BeAl$_{27}$C$_{20}$As [Cm] was studied in SCAN, where its atomic volume equals 11.6 Å³/atom. The (0001) surface of HfV7S14 [P-3] was studied in PET-MAD, where its E$_{ads}$(CH$_4$, molecular) (MLIP energies and geometries) equals -0.66 eV. La$_3$AsTe$_3$ [R3c] was studied in a search for surface states (r²SCAN+rVV10), where its calculated total extent of surface states into the band gap equals 0.03 eV, its calculated extent of occupied surface states into the band gap equals 0.03 eV and its calculated extent of unoccupied surface states into the band gap equals 0.00 eV. Within r2SCAN, a (0001) slab of W$_2$NiP$_4$ [R-3m] (nonmagnetic calculation) is found to have an E$_{surf}$ of 1.37 J/m2. ThTeSe [P-62m] was studied in r²SCAN+rVV10, where its bulk modulus K equals 84 GPa. Cu$_2$NiSi [Cmce] was studied in r2SCAN, where its ΔE$_f$ equals -0.21 eV/atom. Within r2SCAN, HfTa$_2$Hg [P4/nmm] is found to have a crystallographic density D$_x$ of 15.62 g/cm³, an energy relative to the most stable decomposition products of 59 meV atom⁻¹, a cohesive energy per atom of 5.69 eV/atom and a DOS at the Fermi level of 0.96 per eV per atom. Mg$_8$Zn$_3$GaSe$_{12}$ [Cm] was studied in HSEsol, where its calculated band gap including spin-orbit coupling equals 1.07 eV. Ca$_6$TiO$_8$ [Fm-3m] was studied in HSE06, where its calculated energy band gap equals 5.25 eV. Within PET-OMat, by classical dynamics, Ni$_4$VW$_3$O$_{16}$ [P2] (element: O, temperature: 1200, vacancies: 2) (remark: an upper limit, from simulated cells that differ widely) is found to have a log10 of the O tracer diffusion coefficient (or its upper bound) at 1200 K with 2% O vacancies, from MD with a universal interatomic potential of -7.93 cm²/s. Within r2SCAN, a (3 1 0) slab of Sc$_2$GaSi$_2$ [P4/mbm] is found to have an E$_{surf}$ of 1.12 J/m2. Within r²SCAN+DMFT at 600 K, paramagnetic, LaNiO$_3$ [R-3c] (double counting: following, kelvin: 600) is found to have an E$_g$ (DMFT, paramagnetic) of 0.0 eV. In the lab, LaNiO3 (R-3c) shows a band gap of 0 eV (a metal, no gap). P3N3F6 [Pnma] was studied in DD-r²SCANH, where its calculated energy band gap equals 10.81 eV. Within r²SCAN+rVV10, BiMgSbO$_6$ [P-42$_1$m] is found to have a bulk modulus K of 168 GPa. ilmenite-type MnSnO3 [R-3] was studied in r²SCAN+U, where its crystallographic density D$_x$ equals 6.08 g/cm³ and its energy relative to the most stable decomposition products equals 1 meV atom⁻¹. Hf$_2$N$_2$Te [P-3m1] (elements: metals) was studied in r2SCAN, where its formation energy of the most stable exchange antisite pair equals 8.04 eV.